{"compound": "PdSeS", "space_group": "Pca21", "system": "(010) surface, 11.4 Å film", "method": "DFT-PBEsol", "surface energy [J/m2]": 0.87}
{"compound": "NiAs₂O₆", "space_group": "P3̄1m, no. 162", "system": "neutral Ni self-interstitial (Niᵢ), 27-atom supercell, referenced to the pure elements", "method": "DFT-PBE", "formation energy [eV]": 3.22}
{"compound": "(111)-oriented Cs₂SnI₆ surface", "space_group": "Fm3̄m, no. 225", "system": "film thickness 20.0 Å", "method": "DFT-PBEsol", "electron affinity [eV]": 5.47}
{"compound": "Nb₂Mn", "space_group": "P3̄m1, no. 164", "method": "SevenNet-0 (machine-learned potential)", "bulk modulus [GPa]": 151}
{"compound": "Cu6ZnGe", "space_group": "P-6m2", "method": "DFT-PBEsol", "lattice constant a [Å]": 5.148, "lattice constant c [Å]": 4.182}
{"compound": "Li2TaNbO6", "space_group": "R3", "system": "neutral Ta vacancy, 40-atom cell, from the pure elements", "method": "DFT (LDA)", "remark": "doubtful: it includes the strain energy of another functional's geometry", "formation energy [eV]": 18.97}
{"compound": "Si7C3Ge4", "space_group": "R3m", "system": "neutral Si vacancy (site 4 of 7), 42-atom cell", "method": "DFT-r2SCAN", "density of states within about 0.4 eV of the Fermi level [states/eV per atom]": 0.140}
{"compound": "MgCuP", "space_group": "Pnma, no. 62", "experiment": "a = 6.532, b = 3.835, c = 7.17 Å (X-ray diffraction, on the paper's own axes)", "method": "DFT-PBEsol", "lattice constant a [Å]": 6.471, "lattice constant b [Å]": 3.821, "lattice constant c [Å]": 7.056}
{"compound": "LuAlGa₂O₆", "space_group": "Cm, no. 8", "method": "DFT-PBE", "electron effective mass [m_e]": 0.31}
{"compound": "V₂Cl₂FBr₃", "system": "atomically thin sheet", "method": "DFT-r2SCAN", "mean distance to the nearest neighbour [Å]": 2.266, "height between the outermost atoms [Å]": 3.007, "lattice constant a [Å]": 6.410, "lattice constant b [Å]": 10.33, "mean distance from Cl to its 2 nearest neighbours [Å]": 2.397, "mean distance from F to its 2 nearest neighbours [Å]": 1.971}
{"compound": "TaWMo₂N₄", "space_group": "P3m1, no. 156", "method": "DFT-PBEsol", "lattice constant a [Å]": 2.856, "lattice constant c [Å]": 11.41}
{"compound": "(100)-oriented Sr₂TiSnO₆ surface", "space_group": "I4/m, no. 87", "system": "film thickness 11.2 Å", "method": "DFT-PBEsol", "surface energy [J/m2]": 1.13}
{"compound": "CuAl₅S₈ thiospinel", "system": "neutral S on the Al site (S(Al)) (6-fold site), 28-atom supercell, referenced to the pure elements", "method": "PET-OMat-S (machine-learned potential)", "formation energy [eV]": 4.63}
{"compound": "Hf₂CN", "space_group": "P4/mmm, no. 123", "method": "WC", "volume [Å³/atom]": 11.9}
{"compound": "Ga5P2N2As", "space_group": "Cm", "method": "DFT-PBE", "density of states within about 0.4 eV of the Fermi level [states/eV per atom]": 0.030, "energy of mixing from Ga5P4As and Ga5N4As in the Cm structure [meV/atom]": 78.95}
{"compound": "(010)-oriented CuGaSSe surface", "space_group": "Cc, no. 9", "system": "film thickness 7.8 Å", "method": "DFT (LDA)", "remark": "doubtful: it includes the strain energy of another functional's geometry", "surface energy [J/m2]": 0.58}